Simulation summary

Crystal, Space group, Case, Theory, Remark, Result, measured
Li2O (lithium oxide), Fm-3m, +1.2% biaxial strain in the (110) plane, WC, -, calculated E_gap 4.72 eV, unstrained Li2O (Fm-3m): band gap 8.0 eV (single crystal)
wurtzite cadmium telluride, P63mc, -, GW (G0W0@PBE), -, calculated minimum vertical band gap 1.482 eV, "CdTe (wurtzite, P63mc): band gap 1.53 eV (nanostructure, micro-photoluminescence)"
Mg5Co9As7, P-6, -, DFT (PBE), -, density of states within about 0.4 eV of the Fermi energy 0.729 states/eV per atom, -
AlN (aluminum nitride), F-43m, +0.8% biaxial strain in the (110) plane, GW (G0W0@PBE), -, calculated E_gap 4.63 eV, "unstrained AlN (zinc blende, F-43m): band gap 5.34 eV (indirect)"
NbMo2, I4/mmm, -, AM05, -, density of states within about 0.2 eV of the Fermi energy 0.478 states/eV per atom; mean magnitude of the group velocity on the Fermi surface 7.662 10⁵ m/s, -
CsCl-type CsAu, Pm-3m, at 1 GPa, DFT (PBEsol), -, electron effective mass m* 0.20 mₑ, -
GeBi2Ga2Te7, P-3m1, -, hybrid DFT (HSE06), -, calculated E_gap 0.00 eV, -
Ba2ZrTiO6, P4mm, "+2% biaxial strain in the (001) plane, other dimensions held", DFT (PBE), -, electron effective mass m* 0.69 mₑ, -
HgGa2S4 (mercury thiogallate), Aem2, -, DFT (PBEsol), -, electron effective mass m* 0.18 mₑ, -
K2Mn2O3, P21/c, -, DFT-LDA, -, calculated E_gap 0.00 eV, -
Zn2InGaO5, P63/mmc, +1.5% biaxial strain in the (0001) plane, DFT (PBEsol), -, calculated E_gap 1.23 eV, "unstrained Zn2InGaO5 (P63/mmc): band gap 3.16 eV (powder, diffuse reflectance)"
Cu2ZnSnS4, I-4, -, PET-OMat-S (machine-learned potential), -, formation energy from the elements -0.47 eV atom⁻¹, "formation enthalpy -467.6 kJ/mol, or -0.6058 eV/atom"
EuSnN2, P3m1, -, SCAN, doubtful, density of states within about 0.2 eV of the Fermi energy 0.943 states/eV per atom; spin polarization near EF 89.35 %, -
TaAsI, P-6m2, on the lattice of TaPI, PBE+D3(BJ), -, density of states within about 0.4 eV of the Fermi energy 0.603 states/eV per atom, -
AlGa3N4, P3m1, -0.75% uniaxial strain along [11-20], HSE06@PBE, -, calculated minimum vertical band gap 3.639 eV, "AlGa3N4 (alloy, P63mc): band gap 3.95 eV (film, 106 nm, 300 K, spectroscopic ellipsometry)"
Sb2Te, P4/nmm, -, PBE+D3, -, density of states within about 0.2 eV of the Fermi energy 0.486 states/eV per atom, -